Computed values

## lithium tantalum tungsten oxide LiTaWO<sub>6</sub> in R3, No. 146
HSE06 results
calculated direct gap E<sub>g</sub>^dir: 4.46 eV
calculated fundamental gap including spin–orbit effects: 4.30 eV

## magnesium carbodiimide (MgCN<sub>2</sub>) in P6<sub>3</sub>/mmc, No. 194
HSE06 results
calculated direct gap E<sub>g</sub>^dir: 5.39 eV

## zinc molybdenum oxide Zn<sub>2</sub>Mo<sub>3</sub>O<sub>8</sub> in P6<sub>3</sub>mc, No. 186
HSE06 results
calculated direct gap E<sub>g</sub>^dir: 2.93 eV
measured: smallest direct gap 1.9 eV (single crystal, photoelectrochemical photocurrent spectrum)

## Al1 B1 N2 in R-3m, No. 166
HSE06 results
calculated direct gap E<sub>g</sub>^dir: 5.67 eV
D<sub>calc</sub>: 2.94 g/cc
energy above the lowest-energy combination of other phases: 405 meV atom⁻¹

## Hg2 O12 S3 Zn2 in R-3c, No. 167
HSE06 results
calculated direct gap E<sub>g</sub>^dir: 5.19 eV

## sodium copper magnesium telluride Na<sub>2</sub>Cu<sub>2</sub>MgTe<sub>3</sub> in P6<sub>3</sub>mc, No. 186
HSE06 results
calculated direct gap E<sub>g</sub>^dir: 1.72 eV

## Cs1 F2 Nb1 O2 in Amm2, No. 38
HSE06 results
calculated direct gap E<sub>g</sub>^dir: 5.18 eV

## anatase hafnium dioxide in I4<sub>1</sub>/amd, No. 141
HSE06 results
calculated direct gap E<sub>g</sub>^dir: 6.39 eV
D<sub>calc</sub>: 8.29 g/cc
measured: HfO2 (phase not stated): smallest direct gap 5.9 eV; HfO2 (tetragonal, P42/nmc): density 10 g/cm³ (high-temperature form)